First-principles data

PBE run on tellurium (space group P3121) (remark: doubtful: the k-mesh, or the interpolation on it, may be too coarse) finished: length of lattice vector a = 4.590 Å, unit cell dimension c = 5.906 Å [measured: a = 4.46, c = 5.95 Å (trigonal)]
r2SCAN run on MoReS2Te2 (space group Imm2) finished: length of lattice vector a = 7.027 Å, lattice parameter b = 7.349 Å, unit cell dimension c = 10.31 Å
r2SCAN run on Na2PtC2 (space group P-3m1) finished: length of lattice vector a = 4.480 Å, unit cell dimension c = 5.186 Å [measured: a = 4.503, c = 5.205 Å (powder)]
PBEsol run on metallic lithium (space group Im-3m) finished: length of lattice vector a = 3.444 Å, crystallographic density D_x = 0.564 g/cc, ⟨d_NN⟩ = 2.983 Å, average bond length from Li to its 8 closest atoms = 2.983 Å [measured: a = 3.49 Å (bcc), density 0.53 g/cm³ (bcc, 298 K)]
PBE run on lutetium trifluoride (space group P-3m1), point defect Sr_{Lu}, 1 in every 9 substituted finished: length of lattice vector a = 3.910 Å, unit cell dimension c = 4.319 Å, mean dopant–neighbour distance over the 8 closest atoms = 2.450 Å, relative variation of the volume per atom = 3.527 %
PBE+D3(BJ) run on S7SeV2W2 (space group Pm), point defect Sb_{V} (next to 6 S), 1 in every 4 substituted finished: length of lattice vector a = 5.638 Å, lattice parameter b = 3.231 Å, unit cell dimension c = 11.90 Å, mean dopant–neighbour distance over the 6 closest atoms = 2.555 Å, relative variation of the volume per atom = 4.778 %
LDA run on Mg2CdZn3S6 (space group P3m1) finished: length of lattice vector a = 3.863 Å, unit cell dimension c = 19.11 Å
r2SCAN run on LaPt3Ga2 (space group P6/mmm) finished: length of lattice vector a = 5.636 Å, unit cell dimension c = 3.992 Å